First-principles data

* delafossite PdCoO$_{2}$ [R$\bar{3}$m], +1.5% axial strain along [1$\bar{1}$00] at fixed cross-section: DFT-PBEsol near-Fermi-level density of states (DOS, window half-width ≈ 0.2 eV) 0.171 states/eV per atom, average Fermi velocity 5.031 10⁵ m/s, elastic strain energy 2.301 meV per atom, uniaxial stress σ (positive in tension) 4.811 GPa
* Cd$_{2}$OTe [I$\bar{4}$2d]: DFT-HSE06 ΔH$_{f}$ -0.71 eV per atom
* ScSbS$_{2}$ [C2/c]: SevenNet-0 (machine-learned potential) volume per atom 23.4 A^3/atom
* ordered Sn$_{0.25}$Ge$_{0.5}$Si$_{0.25}$O$_{2}$ [Cmmm]: DFT (LDA) ΔH$_{f}$ -2.25 eV per atom
* AgGeNO [Pmmn]: DFT-PBEsol ΔH$_{f}$ -0.26 eV per atom
* Cd$_{3}$In$_{2}$GaP$_{3}$Se$_{3}$ [Cm]: HISS+SOC computed minimum direct energy gap 1.804 eV
* ordered Cd$_{0.25}$Zn$_{0.75}$S [Pmm2]: TASK computed minimum direct energy gap 3.305 eV [lab value: Cd0.25Zn0.75S (alloy, P63mc): band gap = 3.2 eV (film, optical absorption)]
* AgAuSn8 [C222], +2% biaxial strain in the (100) plane, other dimensions held: DFT-r2SCAN ⟨d$_{NN}$⟩ 2.919 Å, shortest Au–X distance (X in the first shell) 2.908 Å, longest Au bond length in the first coordination shell 2.936 Å
* ZrV$_{3}$B$_{8}$ [P6/mmm]: DFT-HSE06 (remark: doubtful: it includes the strain energy of another functional's geometry) ΔH$_{f}$ -0.85 eV per atom
* Ag$_{2}$SiSTe$_{2}$ [Cmc2$_{1}$]: HISS computed VBM–CBM gap 1.66 eV
* LaCuO2 [P63/mmc]: WC electron band mass 0.80 m₀
* LaZn$_{3}$Si [P4mm]: vdW-DF3-opt1 near-Fermi-level density of states (DOS, window half-width ≈ 0.2 eV) 0.327 states/eV per atom
* 2H-SnS$_{2}$ [P$\bar{3}$m1], at p = 3 GPa: rMS-RPBEl computed VBM–CBM gap 1.44 eV [lab value: SnS2 (hexagonal, P-3m1) at ambient pressure: band gap = 2.3 eV]
* Ca$_{3}$Pb$_{6}$BiSb$_{2}$ [C2/m]: DFT-r2SCAN K$_{0}$ 43 GPa
* BeLi$_{2}$Br$_{4}$ [I$\bar{4}$2m]: PET-OMAD-S (machine-learned potential) (remark: without LO-TO splitting) top zone-centre optical mode 487 cm⁻¹
* Hf$_{2}$SiAs$_{3}$ [P$\bar{4}$m2]: DFT-r2SCAN (remark: doubtful) ρλ along the c-axis 72.10 10⁻¹⁶ Ω m²
* ordered In$_{0.25}$Ga$_{0.25}$Al$_{0.5}$N [P$\bar{4}$2m], -1% isotropic strain within the (001) plane: DSH computed minimum direct energy gap 3.546 eV
* NaRbZnS$_{2}$ [P3m1]: DFT-HSE06 density 2.991 g/cm^3, ⟨d$_{NN}$⟩ 2.622 Å, lattice constant a 4.278 Å, unit-cell edge length c 8.336 Å, average Rb-site bond length (7 nearest neighbors) 3.461 Å
* W$_{3}$Ti [Pm$\bar{3}$n]: DFT (LDA) ΔH$_{f}$ 0.07 eV per atom
* CaReF$_{6}$ [R$\bar{3}$], +2% isotropic strain within the (11$\bar{2}$0) plane: DFT-HSE06 (remark: without LO-TO splitting) top zone-centre optical mode 661 cm⁻¹
* AgCu2AuSn2 [I4mm], +3.6% shear strain between [110] and [001]: DFT-HSE06 computed VBM–CBM gap 0.00 eV
* Ti$_{4}$IrAu [P4/mmm]: PBEsol+SOC (remark: doubtful: the average over energy may be far from the value at the Fermi level itself, and can even change the other way) near-Fermi-level density of states (DOS, window half-width ≈ 0.2 eV) 0.515 states/eV per atom
* Li$_{2}$BeSnSe$_{4}$ [I$\bar{4}$]: PET-OMAD-S (machine-learned potential) (remark: without LO-TO splitting) top zone-centre optical mode 479 cm⁻¹
* MgHgS2 [R-3m]: QSGW computed VBM–CBM gap 3.54 eV
* CuZnGe [F$\bar{4}$3m], same cell size and shape as AuZnGe: SevenNet-l3i5 (machine-learned potential) (remark: without LO-TO splitting) top zone-centre optical mode 127 cm⁻¹
* IrRu$_{3}$ [Pm$\bar{3}$m]: DFT-PBEsol electron-phonon coupling constant λ 0.583, mean free path of electrons at 300 K 6.417 nm
* delafossite CuCoO$_{2}$: DFT-PBEsol K$_{0}$ 206 GPa
* Pt$_{5}$Pb$_{3}$ [Cmmm]: DFT (LDA) near-Fermi-level density of states (DOS, window half-width ≈ 0.2 eV) 0.562 states/eV per atom
* Li$_{3}$HF$_{2}$ [Immm]: RPA@r²SCAN ΔH$_{f}$ -2.25 eV per atom
* RbHS [Cmcm], at p = 4.5 GPa: DFT-r2SCAN volume per atom 20.3 A^3/atom
* InGa6As5Sb2 [Imm2]: r²SCAN+rVV10+SOC volume per atom 24.9 A^3/atom
* ordered FrAuSe$_{0.75}$S$_{0.25}$ [Imm2]: DFT-r2SCAN longest Se bond length in the first coordination shell 2.439 Å